Computed values

Calculations on CGeSi14 (P-42m) with AM05 (remark: doubtful: the gap is so narrow that the bands may be crossed or inverted) yield a calculated energy band gap of 0.1 eV.

With PBEsol, we obtain for trigonal SiC (P3m1, no. 156) (under uniaxial strain of +2% in the [0001] direction) (remark: without LO-TO splitting) a maximum zone-center phonon frequency (no LO-TO splitting) of 889 1/cm. Experimentally, unstrained SiC (3-layer polytype, F-43m) has a highest zone-centre phonon of 795 cm⁻¹ (Raman).

With WC, we obtain for a sheet of Sc₂Sn₂S₅ (in the Sc₂Ge₂S₅ lattice) a calculated energy band gap of 0.0 eV.

With HSE06@PBE, we obtain for hexagonal Li₃Sb (P6₃/mmc, no. 194) a calculated energy band gap of 0.9 eV. Measurements on it find a band gap of 1.0 eV (hexagonal, n-type).

With PBE, we obtain for tetragonal Li₂MnFeO₄ (I-4m2, no. 119) (uniaxial strain ∥ [110]: +2%, transverse dimensions constant) an average nearest-neighbour interatomic distance of 2.013 Å, a shortest bond length from Li to its first coordination sphere of 2.060 Å and a longest Li bond length in the first coordination shell of 2.248 Å.

With PBE, we obtain for orthorhombic CaLaAl₈ (Cmmm, no. 65) a cell volume per atom of 21 Å3/atom.

Calculations on orthorhombic WNb₆ (Fmmm, no. 69) (under uniaxial strain of -1.2% in the [100] direction) with GFN1-xTB (tight binding) yield a cell volume per atom of 18 Å3/atom.

Calculations on barium monoferrite (BaFe₂S₄) (I4/m, no. 87) (under biaxial strain of +1.6% in the (001) plane) with r2SCAN yield a calculated Eg (direct) of 1.539 eV.

Calculations on cubic LiCl (F-43m, no. 216) with r2SCAN+D4 yield a structural energy difference relative to the I4/mmm form of -57.26 meV atom⁻¹.

Calculations on tetragonal ordered Ge₀.₇₅Si₀.₂₅ (P-4m2, no. 115) (under +3% shear between [100] and [001]) with TPSS (remark: doubtful: the gap is so narrow that the bands may be crossed or inverted) yield a calculated energy band gap of 0.1 eV.

With r2SCAN, we obtain for rhombohedral B₂NP (R3m, no. 160) an electron band mass of 0.40 m_0.

With PBE+U, we obtain for Mg4MnO5 (P3m1) a heat of formation of -2.8 eV/atom.

With PBE+U, we obtain for trigonal Y₃Cr₅GeO₁₄ (P3, no. 143) a heat of formation of -2.7 eV/atom.

Calculations on tetragonal Sr₄ReCrO₈ (P4/mmm, no. 123) with PBE+U yield a magnetization M of 0.0 Bohr magnetons per atom.

Calculations on orthorhombic Hf₂NbTa₂C₅ (Imm2, no. 44) with r2SCAN yield an electronic density of states near the Fermi level (within about 0.2 eV) of 0.289 states/eV per atom.

With HSE06, we obtain for monoclinic Ga₄PAs₂Sb (Pm, no. 6) (under biaxial strain of -3.6% in the (001) plane) (remark: doubtful: the step to a band edge, which was taken from another method's bands, may not hold here) a calculated energy band gap of 0.6 eV.

With PET-OMat-S (machine-learned potential), we obtain for monoclinic ordered NiGe₀.₂₅Si₀.₇₅ (Pm, no. 6) (under biaxial strain of +2.4% in the (001) plane) a cell volume per atom of 13 Å3/atom.

With PET-MAD-S 1.6 (machine-learned potential), we obtain for rhombohedral WTiCSi (R3m, no. 160) (remark: without LO-TO splitting) a maximum zone-center phonon frequency (no LO-TO splitting) of 650 1/cm.

Calculations on SiGe (Cm) with HSE06@PBE yield a calculated Eg (direct) of 1.221 eV.

Calculations on orthorhombic TiGeSi (Fdd2, no. 43) (under +1.2% shear between [100] and [001]) with LDA yield an average nearest-neighbour interatomic distance of 2.547 Å, a shortest bond length from Ge to its first coordination sphere of 2.550 Å and a longest Ge bond length in the first coordination shell of 2.801 Å.

With PBE, we obtain for tetragonal La₃Ti₂N₃O₄ (I-4m2, no. 119) (under uniaxial strain of -2% in the [110] direction) a mean transverse strain ε_trans of 0.589 %.

Calculations on hexagonal Co₂RhNiP₂ (P-62m, no. 189) with PBE (remark: doubtful) yield an electronic density of states near the Fermi level (within about 0.4 eV) of 0.797 states/eV per atom and an electron spin polarization in an energy window around EF of -44.02 %.

Calculations on rock-salt GeC (Fm-3m, no. 225) with PBE yield a calculated energy band gap of 0.0 eV.

Calculations on trigonal AlBN₂ (P3m1, no. 156) (under biaxial strain of -1.5% in the (0001) plane) with r2SCAN yield an electron band mass of 0.95 m_0.

Calculations on LiMnF3 (R-3) (-0.5% biaxial strain in the (11-20) plane) with PBEsol yield a cell volume per atom of 11 Å3/atom.

With PBEsol, we obtain for Na2MnGeS4 (I-42m) (-3.6% biaxial strain in the (110) plane) an out-of-plane strain ε⊥ for the (110) orientation of 2.962 %.

With rev-vdW-DF2, we obtain for a sheet of GeSb₂S₄ (remark: doubtful) an IP of 5.2 eV.

With PBEsol, we obtain for tetragonal MgSnSTe (P4/mmm, no. 123) a softest optical mode frequency at q = 0 (negative if unstable) of -155.3 1/cm.

Calculations on rhombohedral LiAsO₃ (R-3c, no. 167) (+1.5% biaxial strain parallel to (0001), zero out-of-plane strain) with RPBE (remark: doubtful) yield a hole effective mass (harmonic mean over directions) of 1.647 m_0.

Calculations on hexagonal MoNbN₂ (P-6m2, no. 187) with PET-MAD-S 1.6 (machine-learned potential) yield a cell volume per atom of 10 Å3/atom.

With PBE, we obtain for trigonal ordered Mg₀.₅Zn₀.₅O (P3m1, no. 156) (+3% biaxial strain parallel to (0001), zero out-of-plane strain) an E_strained − E_unstrained of 18.32 meV atom⁻¹ and a mean biaxial stress (tension positive) of 7.669 GPa.

Calculations on monoclinic ordered InSb₀.₂As₀.₈ (Cm, no. 8) with PBE yield a cell volume per atom of 31 Å3/atom.